First-principles data

Compound	Space group	Case	Method	Remark	Result	lab value
TiSnO4	I-4m2	1 + 1 superlattice	DFT (PBEsol)	-	average volume per atom 12.7 Å³ per atom	-
hexagonal NbMoSe₂S₂	P6̄m2	(4+4) SL	PBE+D3(BJ)	-	mass density 5.925 g/cm³; mean nearest-neighbour distance 2.485 Å; unit-cell edge length a 3.285 Å; lattice constant c 24.64 Å; mean nearest-neighbour (NN) distance of selenium for a coordination number of 3 2.556 Å; mean nearest-neighbour (NN) distance of sulfur for a coordination number of 3 2.438 Å	-
Y2Te2Se	-	sheet	DFT-LDA	-	E_vac − E_CBM 5.16 eV	-
indium monoselenide (InSe)	-	2D sheet, bilayer, 0° twist, Se atop In	rev-vdW-DF2	-	adhesion energy between the two layers 0.264 J m-2	-
orthorhombic MnFeCo₂Pt₂Ni₂	Pmmm	(2+2) SL	DFT (PBE)	-	mean nearest-neighbour (NN) distance of iron for a coordination number of 12 2.599 Å	-
hexagonal lithium cadmium boride LiCdB₂	P6̄m2	(1+1) SL	DFT (PBEsol)	-	average volume per atom 12.1 Å³ per atom	-
gallium selenide (GaSe)	-	2D sheet, 180°-twisted bilayer, Se-on-Ga stacking	PBE+D3(BJ)	-	ionization energy 5.49 eV	-
AlInGa2N2As2	Pmm2	2 + 2 superlattice	DFT (PBEsol)	-	mean nearest-neighbour (NN) distance of aluminum for a coordination number of 2 2.018 Å	-
monoclinic Cd₄AsPCl₂	Pm	(1+1) SL	PET-MAD-S 1.6 (machine-learned potential)	-	B0 33 GPa	-
hexagonal CoNiSSe	P6̄m2	(2+2) SL	DFT (PBE)	-	magnetic moment 0.06 Bohr magnetons per atom	-
chalcopyrite zinc germanium phosphide	-	-	hybrid DFT (HSE06)	-	computed bandgap energy 1.91 eV	band gap = 2.0 eV (single crystal, absorption edge and electroreflectance)
Fe4CoCuNi2	P4/mmm	2 + 2 superlattice	EAM (force field)	-	average volume per atom 11.5 Å³ per atom	-
tetragonal BInP₂	P4̄m2	-	MS2	-	computed bandgap energy 0.58 eV	-
AlGaP2	P-4m2	3 + 3 superlattice	PBEsol+D3(BJ)	-	hole effective mass (harmonic mean over directions) 0.287 m_e	-
trigonal Hg₂SiGeN₄	P3m1	(1+1) SL	DFT (PBEsol)	doubtful	N(E) within ~0.4 eV of EF 0.127 states/eV per atom	-
Ga2SeS	-	sheet	PBE+D3(BJ)	doubtful	ionization energy 6.21 eV	-
hexagonal SiMoN₂	P6₃/mmc	-	DFT (r2SCAN)	-	average volume per atom 9.0 Å³ per atom	-
YScIn2Al2N6	P3m1	1 + 1 superlattice	SevenNet-0 (machine-learned potential)	-	enthalpy of formation -0.80 eV per atom	-
antimony selenide (Sb₂Se₃)	-	2D sheet, bilayer, 180° twist, Se above subsurface Se	PBE0@PBE	-	computed bandgap energy 0.94 eV	-
ZrTiSi2	Pmn21	-	DFT (PBE)	-	average volume per atom 16.4 Å³ per atom	-
tungsten diselenide (WSe₂)	-	2D sheet, 180°-twisted bilayer, Se-on-W stacking	DFT-LDA	-	ionization energy 5.22 eV	-
Bi2S3	-	sheet, two layers, turned 180°, S over S	PBE+D3	-	computed smallest direct gap 1.038 eV	-
PdIrCo2Si4	Pm	1 + 1 superlattice	DFT (PBEsol)	-	N(E) within ~0.4 eV of EF 0.373 states/eV per atom	-
TlGaSeTe	-	2D sheet, 180°-twisted bilayer with Te in the hollow position	PBE+D3(BJ)	doubtful	work function 4.50 eV	-